Benchmark for tetragonal beta-Bi2O3

Density
- calculated, PBE: 8.25 g/cm³
- calculated, r²SCAN: 8.91 g/cm³
- calculated, HSEsol: 9.3 g/cm³
- calculated, r²SCAN+rVV10: 9.25 g/cm³
- calculated, PBEsol: 9.237 g/cm³
- calculated, r²SCANh: 8.95 g/cm³
- calculated, HSE06: 8.73 g/cm³
- expt.: 9.17 g/cm³ (β, metastable phase)
- expt.: 9.14 g/cm³ (β, tetragonal)

Volume
- calculated, PET-MAD-S 1.6+D3(BJ) (machine-learned potential): 16.91 Å³/atom
- calculated, PET-OMat-S (machine-learned potential): 18.66 Å³/atom
- calculated, PBEsol: 16.75 Å³/atom
- calculated, PET-OMAD-S (machine-learned potential): 16.72 Å³/atom
- calculated, MACE-MPA-0 (machine-learned potential): 18.96 Å³/atom
- calculated, r²SCAN: 17.37 Å³/atom
- calculated, MS2: 16.82 Å³/atom
- calculated, PET-OMat-S+D3(BJ) (machine-learned potential): 16.89 Å³/atom
- calculated, r²SCAN+rVV10: 16.73 Å³/atom
- calculated, PBE: 18.75 Å³/atom
- calculated, HSEsol: 16.64 Å³/atom
- calculated, HSE06: 17.72 Å³/atom
- calculated, SevenNet-l3i5 (machine-learned potential): 18.5 Å³/atom
- calculated, r²SCANh: 17.28 Å³/atom
- expt.: 16.91 Å³/atom (diffraction)
- expt.: 16.88 Å³/atom (diffraction)

Lattice constant a
- calculated, PBEsol: 7.77 Å
- calculated, r²SCAN: 7.851 Å
- calculated, HSE06: 7.889 Å
- expt.: 7.743 Å (β)